Computed values

Crystal, Symmetry, System, Method, Remark, Result, expt.
rhombohedral Al1 As1 Se1 Zn1, "R3m, rhombohedral", "temperature: 300, grain: 20", Boltzmann equation in the hybrid HSE06, -, "mean lattice thermal conductivity at 300 K by the Boltzmann equation in HSE06 18.11 W/(m K); lattice thermal conductivity in its worst direction at 300 K by the Boltzmann equation in HSE06 16.11 W/(m K); ratio of the best direction's lattice thermal conductivity to the worst's at 300 K by the Boltzmann equation in HSE06 1.19; mean width of the phonons, as a share of their frequency, at 300 K by the Boltzmann equation in HSE06 0.65 %; share of the lattice thermal conductivity that is tunnelling between modes at 300 K by the Boltzmann equation in HSE06 0.41 %; mean lattice thermal conductivity in HSE06 at 300 K in grains of 20 nm 4.37 W/(m K)", -
trigonal Cu1 In2 K1 O4, "P-3m1, trigonal", "temperature: 300, grain: 50", Boltzmann equation in the hybrid HSE06, -, "mean lattice thermal conductivity at 300 K by the Boltzmann equation in HSE06 9.47 W/(m K); lattice thermal conductivity in its worst direction at 300 K by the Boltzmann equation in HSE06 6.34 W/(m K); ratio of the best direction's lattice thermal conductivity to the worst's at 300 K by the Boltzmann equation in HSE06 1.74; mean width of the phonons, as a share of their frequency, at 300 K by the Boltzmann equation in HSE06 1.79 %; share of the lattice thermal conductivity that is tunnelling between modes at 300 K by the Boltzmann equation in HSE06 2.16 %; mean lattice thermal conductivity in HSE06 at 300 K in grains of 50 nm 5.4 W/(m K)", -
delafossite CuFeO2, -, temperature: 300, Boltzmann equation in the hybrid HSE06, without scattering by spins, mean lattice thermal conductivity at 300 K by the Boltzmann equation in HSE06 24.53 W/(m K); lattice thermal conductivity in its worst direction at 300 K by the Boltzmann equation in HSE06 19.10 W/(m K); ratio of the best direction's lattice thermal conductivity to the worst's at 300 K by the Boltzmann equation in HSE06 1.85, thermal conductivity 8.6 W/(m K) (301 K)
orthorhombic Ga1 O4 V1, "Cmcm, orthorhombic", temperature: 300, Boltzmann equation in the hybrid HSE06, -, "mean lattice thermal conductivity at 300 K by the Boltzmann equation in HSE06 11.17 W/(m K); lattice thermal conductivity in HSE06 at 300 K in the worst direction 8.80 W/(m K); ratio of the best direction's lattice thermal conductivity to the worst's at 300 K by the Boltzmann equation in HSE06 1.59; mean width of the phonons, as a share of their frequency, at 300 K by the Boltzmann equation in HSE06 1.89 %; share of the lattice thermal conductivity that is tunnelling between modes at 300 K by the Boltzmann equation in HSE06 3.28 %", -
calcite-type AlBO3, -, temperature: 300, Boltzmann equation in the hybrid HSE06, -, "mean lattice thermal conductivity at 300 K by the Boltzmann equation in HSE06 42.18 W/(m K); lattice thermal conductivity in HSE06 at 300 K in the worst direction 40.6 W/(m K); ratio of the best direction's lattice thermal conductivity to the worst's at 300 K by the Boltzmann equation in HSE06 1.06; mean width of the phonons, as a share of their frequency, at 300 K by the Boltzmann equation in HSE06 0.56 %; share of the lattice thermal conductivity that is tunnelling between modes at 300 K by the Boltzmann equation in HSE06 1.09 %", -
trigonal Mo1 P2 S2, "P3m1, trigonal", temperature: 300, Boltzmann equation in the hybrid HSE06+D3, -, "mean lattice thermal conductivity at 300 K by the Boltzmann equation in HSE06 46.11 W/(m K); lattice thermal conductivity in its worst direction at 300 K by the Boltzmann equation in HSE06 1.27 W/(m K); ratio of the best direction's lattice thermal conductivity to the worst's at 300 K by the Boltzmann equation in HSE06 54.02; mean width of the phonons, as a share of their frequency, at 300 K by the Boltzmann equation in HSE06 0.28 %; share of the lattice thermal conductivity that is tunnelling between modes at 300 K by the Boltzmann equation in HSE06 0.13 %", -
monoclinic ordered TlAgHg0.5Zn1.5As2Se6, "C2, monoclinic", temperature: 300, Boltzmann equation in the hybrid HSE06, -, "mean lattice thermal conductivity at 300 K by the Boltzmann equation in HSE06 0.25 W/(m K); lattice thermal conductivity in its worst direction at 300 K by the Boltzmann equation in HSE06 0.24 W/(m K); ratio of the best direction's lattice thermal conductivity to the worst's at 300 K by the Boltzmann equation in HSE06 1.06; mean width of the phonons, as a share of their frequency, at 300 K by the Boltzmann equation in HSE06 6.57 %; share of the lattice thermal conductivity that is tunnelling between modes at 300 K by the Boltzmann equation in HSE06 62.85 %", -
hexagonal Mg1 O3 Zn2, "P6_3mc, hexagonal", temperature: 300, Boltzmann equation in the hybrid HSE06, -, "mean lattice thermal conductivity at 300 K by the Boltzmann equation in HSE06 39.49 W/(m K); lattice thermal conductivity in its worst direction at 300 K by the Boltzmann equation in HSE06 28.70 W/(m K); ratio of the best direction's lattice thermal conductivity to the worst's at 300 K by the Boltzmann equation in HSE06 1.56; mean width of the phonons, as a share of their frequency, at 300 K by the Boltzmann equation in HSE06 0.86 %; share of the lattice thermal conductivity that is tunnelling between modes at 300 K by the Boltzmann equation in HSE06 0.47 %", -
monoclinic Ba1 La1 S4 Sc2 Se2 Tl1, "Cc, monoclinic", temperature: 300, Boltzmann equation in the hybrid HSE06, -, "mean lattice thermal conductivity at 300 K by the Boltzmann equation in HSE06 0.57 W/(m K); lattice thermal conductivity in its worst direction at 300 K by the Boltzmann equation in HSE06 0.43 W/(m K); ratio of the best direction's lattice thermal conductivity to the worst's at 300 K by the Boltzmann equation in HSE06 1.80; mean width of the phonons, as a share of their frequency, in HSE06 at 300 K 5.1 %; share of the lattice thermal conductivity that is tunnelling between modes in HSE06 at 300 K 46 %", -
rhombohedral C1 Mn1 N2, "R-3m, rhombohedral", temperature: 300, Boltzmann equation in the hybrid HSE06, without scattering by spins, mean lattice thermal conductivity at 300 K by the Boltzmann equation in HSE06 7.92 W/(m K); lattice thermal conductivity in its worst direction at 300 K by the Boltzmann equation in HSE06 6.96 W/(m K); ratio of the best direction's lattice thermal conductivity to the worst's at 300 K by the Boltzmann equation in HSE06 1.42, -
2H-MoS2, "P6_3/mmc, hexagonal", temperature: 300, Boltzmann equation in the hybrid HSE06+D3, relaxed again to a volume 8% smaller than its try's, "mean lattice thermal conductivity at 300 K by the Boltzmann equation in HSE06 77.55 W/(m K); lattice thermal conductivity in its worst direction at 300 K by the Boltzmann equation in HSE06 7.86 W/(m K); ratio of the best direction's lattice thermal conductivity to the worst's at 300 K by the Boltzmann equation in HSE06 14.30; mean width of the phonons, as a share of their frequency, at 300 K by the Boltzmann equation in HSE06 0.15 %; share of the lattice thermal conductivity that is tunnelling between modes at 300 K by the Boltzmann equation in HSE06 0.09 %", "thermal conductivity 52 W/(m K) (298 K, few-layer)"
tetragonal Cs1 Cu1 O1, "I4/mmm, tetragonal", temperature: 300, Boltzmann equation in the hybrid HSE06, -, "mean lattice thermal conductivity at 300 K by the Boltzmann equation in HSE06 0.84 W/(m K); lattice thermal conductivity in its worst direction at 300 K by the Boltzmann equation in HSE06 0.82 W/(m K); ratio of the best direction's lattice thermal conductivity to the worst's at 300 K by the Boltzmann equation in HSE06 1.06; mean width of the phonons, as a share of their frequency, in HSE06 at 300 K 4.7 %; share of the lattice thermal conductivity that is tunnelling between modes in HSE06 at 300 K 18 %", -
tetragonal Co2 Sn1 Te1 Ti2, "P-4m2, tetragonal", temperature: 300, Boltzmann equation in the hybrid HSE06, -, "mean lattice thermal conductivity at 300 K by the Boltzmann equation in HSE06 20.80 W/(m K); lattice thermal conductivity in its worst direction at 300 K by the Boltzmann equation in HSE06 19.54 W/(m K); ratio of the best direction's lattice thermal conductivity to the worst's at 300 K by the Boltzmann equation in HSE06 1.10; mean width of the phonons, as a share of their frequency, at 300 K by the Boltzmann equation in HSE06 0.41 %; share of the lattice thermal conductivity that is tunnelling between modes at 300 K by the Boltzmann equation in HSE06 0.53 %", -
AlTaO4, Pbcn, temperature: 300, Boltzmann equation in the hybrid HSE06, -, "mean lattice thermal conductivity at 300 K by the Boltzmann equation in HSE06 11.22 W/(m K); lattice thermal conductivity in HSE06 at 300 K in the worst direction 7.50 W/(m K); ratio of the best direction's lattice thermal conductivity to the worst's at 300 K by the Boltzmann equation in HSE06 1.83; mean width of the phonons, as a share of their frequency, at 300 K by the Boltzmann equation in HSE06 1.25 %; share of the lattice thermal conductivity that is tunnelling between modes at 300 K by the Boltzmann equation in HSE06 5.78 %", "AlTaO4 (C2/m): thermal conductivity 3.9 W/(m K) (polycrystal, 94.5% dense, 298 K, laser flash with DSC heat capacity)"
monoclinic Cs2 S4 Si1 Sr1, "P2_1/c, monoclinic", temperature: 300, Boltzmann equation in the hybrid HSE06, -, "mean lattice thermal conductivity at 300 K by the Boltzmann equation in HSE06 0.38 W/(m K); lattice thermal conductivity in its worst direction at 300 K by the Boltzmann equation in HSE06 0.32 W/(m K); ratio of the best direction's lattice thermal conductivity to the worst's at 300 K by the Boltzmann equation in HSE06 1.39; mean width of the phonons, as a share of their frequency, at 300 K by the Boltzmann equation in HSE06 4.55 %; share of the lattice thermal conductivity that is tunnelling between modes at 300 K by the Boltzmann equation in HSE06 38.26 %", -
trigonal Al1 As1 Ge1, "P3m1, trigonal", temperature: 300, Boltzmann equation in the hybrid HSE06, -, "mean lattice thermal conductivity at 300 K by the Boltzmann equation in HSE06 49.23 W/(m K); lattice thermal conductivity in its worst direction at 300 K by the Boltzmann equation in HSE06 37.19 W/(m K); ratio of the best direction's lattice thermal conductivity to the worst's at 300 K by the Boltzmann equation in HSE06 1.49; mean width of the phonons, as a share of their frequency, in HSE06 at 300 K 0.3 %; share of the lattice thermal conductivity that is tunnelling between modes at 300 K by the Boltzmann equation in HSE06 0.24 %", -
tetragonal ordered MgSe0.5S0.5, "P-4m2, tetragonal", temperature: 300, Boltzmann equation in the hybrid HSE06, -, "mean lattice thermal conductivity at 300 K by the Boltzmann equation in HSE06 19.63 W/(m K); lattice thermal conductivity in its worst direction at 300 K by the Boltzmann equation in HSE06 16.54 W/(m K); ratio of the best direction's lattice thermal conductivity to the worst's at 300 K by the Boltzmann equation in HSE06 1.28; mean width of the phonons, as a share of their frequency, at 300 K by the Boltzmann equation in HSE06 0.73 %", -
orthorhombic Ga2 K1 P3 Zn1, "Ama2, orthorhombic", temperature: 300, Boltzmann equation in the hybrid HSE06, -, "mean lattice thermal conductivity at 300 K by the Boltzmann equation in HSE06 1.97 W/(m K); lattice thermal conductivity in its worst direction at 300 K by the Boltzmann equation in HSE06 1.69 W/(m K); ratio of the best direction's lattice thermal conductivity to the worst's at 300 K by the Boltzmann equation in HSE06 1.47; mean width of the phonons, as a share of their frequency, in HSE06 at 300 K 3.7 %; share of the lattice thermal conductivity that is tunnelling between modes at 300 K by the Boltzmann equation in HSE06 14.23 %", -
B3 MgSe, -, temperature: 300, Boltzmann equation in the hybrid HSE06, -, "mean lattice thermal conductivity at 300 K by the Boltzmann equation in HSE06 25.59 W/(m K); lattice thermal conductivity in its worst direction at 300 K by the Boltzmann equation in HSE06 25.59 W/(m K); ratio of the best direction's lattice thermal conductivity to the worst's at 300 K by the Boltzmann equation in HSE06 1.00; mean width of the phonons, as a share of their frequency, at 300 K by the Boltzmann equation in HSE06 0.78 %; share of the lattice thermal conductivity that is tunnelling between modes at 300 K by the Boltzmann equation in HSE06 0.67 %", -
monoclinic P8 Si7, "C2/m, monoclinic", temperature: 300, Boltzmann equation in the hybrid HSE06, -, "mean lattice thermal conductivity at 300 K by the Boltzmann equation in HSE06 30.45 W/(m K); lattice thermal conductivity in HSE06 at 300 K in the worst direction 2.25 W/(m K); ratio of the lattice thermal conductivity in HSE06 at 300 K in the best direction to that in the worst 27.8; mean width of the phonons, as a share of their frequency, in HSE06 at 300 K 0.4 %; share of the lattice thermal conductivity that is tunnelling between modes at 300 K by the Boltzmann equation in HSE06 1.00 %", -
SrPbLa2Ga2O8, P21, temperature: 300, Boltzmann equation in the hybrid HSE06, -, "mean lattice thermal conductivity at 300 K by the Boltzmann equation in HSE06 1.13 W/(m K); lattice thermal conductivity in its worst direction at 300 K by the Boltzmann equation in HSE06 1.10 W/(m K); ratio of the best direction's lattice thermal conductivity to the worst's at 300 K by the Boltzmann equation in HSE06 1.06; mean width of the phonons, as a share of their frequency, in HSE06 at 300 K 5.4 %; share of the lattice thermal conductivity that is tunnelling between modes at 300 K by the Boltzmann equation in HSE06 43.15 %", -
trigonal Cr2 Ge2 Ni2 O9, "P-3c1, trigonal", temperature: 300, Boltzmann equation in the hybrid HSE06, without scattering by spins, mean lattice thermal conductivity at 300 K by the Boltzmann equation in HSE06 21.61 W/(m K); lattice thermal conductivity in its worst direction at 300 K by the Boltzmann equation in HSE06 20.82 W/(m K); ratio of the best direction's lattice thermal conductivity to the worst's at 300 K by the Boltzmann equation in HSE06 1.11, -
trigonal Mg1 Mn2 S1 Se2, "P3m1, trigonal", temperature: 300, Boltzmann equation in the hybrid HSE06, without scattering by spins, mean lattice thermal conductivity at 300 K by the Boltzmann equation in HSE06 8.44 W/(m K); lattice thermal conductivity in its worst direction at 300 K by the Boltzmann equation in HSE06 5.82 W/(m K); ratio of the best direction's lattice thermal conductivity to the worst's at 300 K by the Boltzmann equation in HSE06 1.68, -
calcium-ferrite-type CaCo2O4, -, temperature: 300, Boltzmann equation in the hybrid HSE06, -, "mean lattice thermal conductivity at 300 K by the Boltzmann equation in HSE06 29.86 W/(m K); lattice thermal conductivity in HSE06 at 300 K in the worst direction 18.3 W/(m K); ratio of the best direction's lattice thermal conductivity to the worst's at 300 K by the Boltzmann equation in HSE06 2.84; mean width of the phonons, as a share of their frequency, at 300 K by the Boltzmann equation in HSE06 0.56 %; share of the lattice thermal conductivity that is tunnelling between modes at 300 K by the Boltzmann equation in HSE06 1.66 %", -